{"compound": "KSrTa2O6", "space_group": "P4/mmm", "method": "r²SCAN+rVV10", "formation energy per atom [eV/atom]": -3.13}
{"compound": "Ra2RhH4", "space_group": "I4/mmm", "method": "DFT-PBEsol", "volume [Å3/atom]": 18.6}
{"compound": "rhombohedral Ca3NbON3", "space_group": "R3m", "system": "temperature: 600, bands: hse06, doping: 21", "method": "Boltzmann transport with scattering in proportion to the density of states (r²SCAN's bands fitted to HSE06's, with spin-orbit coupling)", "Seebeck coefficient α with DOS-proportional scattering at an n-type doping level of 10²¹ cm⁻³ and 600 K [μV K⁻¹]": -92, "Seebeck coefficient at 600 K and a hole concentration of 10²¹ cm⁻³ with a scattering rate proportional to the density of states [μV K⁻¹]": 52}
{"compound": "tetragonal Na2AgCd5", "space_group": "I4/mmm", "method": "linear response in PBEsol", "electron-phonon coupling constant λ": 0.49}
{"compound": "Mg2Ru2BeB", "space_group": "F222", "method": "DFT-r2SCAN", "crystal density [g/cm^3]": 5.44, "energy relative to the most stable decomposition products [meV per atom]": 181, "crystal binding energy relative to isolated atoms [eV/atom]": 4.45, "Fermi-level density of states [per eV per atom]": 0.29}
{"compound": "tetragonal PbPa2ZrO8", "space_group": "I-4", "method": "DFT-r2SCAN", "theoretical bandgap energy [eV]": 1.73}
{"compound": "I-Cu2WS4", "space_group": "I-42m", "method": "r²SCAN+rVV10", "remark": "without LO-TO splitting", "ω_max(Γ) [cm-1]": 462}
{"compound": "TlBrF4", "space_group": "P21/c", "method": "r²SCAN+rVV10", "Br EFG V_zz [10²¹ V/m²]": 167.00, "η_Q(Br)": 0.01, "NQR transition frequency ν(⁷⁹Br) [MHz]": 623.29, "C_Q(⁷⁹Br) [MHz]": 1246.57}
{"compound": "monoclinic PbS", "space_group": "C2/m", "method": "DFT-r2SCAN", "electron effective mass [m_0]": 0.37, "experiment": "PbS (Fm-3m): electron mass = 0.1 m_e"}
{"compound": "trigonal In4SiP", "space_group": "P-3m1", "method": "DFT-r2SCAN", "total solar absorptance of a smooth, flat surface [%]": 17, "plasmonic FOM (−Re ε/Im ε) at 532 nm": 1.84, "optical reflectivity at a wavelength of 532 nm [%]": 81, "daylight transmittance at a film thickness of 10 nm [%]": 23, "polarization-dependent reflectance difference (532 nm) [points]": 8}
{"compound": "tetragonal ZnTiN2", "space_group": "I-42d", "method": "DFT-r2SCAN", "volume [Å3/atom]": 11.9}
{"compound": "rhombohedral Ba2PbCeO6", "space_group": "R-3", "method": "r²SCAN+rVV10", "crystal density [g/cm^3]": 7.33, "energy relative to the most stable decomposition products [meV per atom]": -11, "crystal binding energy relative to isolated atoms [eV/atom]": 5.66}
{"compound": "Sr2ClF3", "space_group": "P-3m1", "method": "r²SCAN, of the electrons alone, at long wavelengths", "optical refractive index": 1.597, "double refraction": 0.016}
{"compound": "SrNiSn2", "space_group": "Cmcm", "method": "DFT-PBEsol", "lowest principal resistivity ρ_min at 300 K (phonon scattering only) [μΩ-cm]": 19.88, "electrical resistivity anisotropy ratio (max/min)": 1.62, "Ziman resistivity ρ_e-ph at T = 77 K [μΩ-cm]": 5.43, "phonon-limited (1/ρ)(dρ/dT) at T = 300 K [% per K]": 0.35, "τ_Drude(300 K) [fs]": 9.6, "PBEsol plasma energy [eV]": 4.43}
{"compound": "orthorhombic Ti2Os", "space_group": "Cmcm", "method": "DFT-PBEsol", "formation energy per atom [eV/atom]": -0.51}
{"compound": "TaWAl6", "space_group": "P4/mmm", "method": "DFT (LDA)", "magnetic moment per atom [μB/atom]": 0.00}
{"compound": "TlPaO4", "space_group": "P-4m2", "method": "DFT-PBEsol", "volume [Å3/atom]": 13.2}
{"compound": "LaAgNb4O12", "space_group": "Pm", "method": "DFT-r2SCAN", "magnetic moment per atom [μB/atom]": 0.00}
{"compound": "trigonal GaTeI", "space_group": "P3m1", "method": "DFT-HSE06", "theoretical E_g^dir [eV]": 1.70}
{"compound": "tetragonal RaPd2P", "space_group": "P4/nmm", "method": "anisotropic Eliashberg theory in PBEsol", "T_c obtained by solving the anisotropic Eliashberg equations [K]": 1.4}
{"compound": "RaIF", "space_group": "P4/nmm", "method": "DFT-r2SCAN", "volume [Å3/atom]": 31.4}
{"compound": "YbTh", "space_group": "P4/mmm", "method": "r²SCAN+rVV10", "magnetic moment per atom [μB/atom]": 0.00}
{"compound": "tetragonal RbRu2P2", "space_group": "I4/mmm", "method": "DFT-r2SCAN", "r2SCAN electron-phonon resistivity at 300 K in the lowest-resistivity direction [μΩ-cm]": 16.36, "r2SCAN electrical resistivity anisotropy ratio (max/min)": 6.19, "electrical resistivity due to phonon scattering at 77 K, calculated with Ziman's formula and the r2SCAN functional [μΩ-cm]": 2.36, "r2SCAN phonon-limited TCR at 300 K [% per K]": 0.41, "τ_Drude(300 K) [fs]": 20.0, "intraband plasma energy at the r2SCAN level [eV]": 3.28}
{"compound": "δ-TiH2", "method": "DFT-PBEsol", "ρ(300 K) [μΩ-cm]": 67.9, "experiment": "resistivity = 71 μΩ cm (polycrystal, 298 K, AC impedance at 10 Hz)"}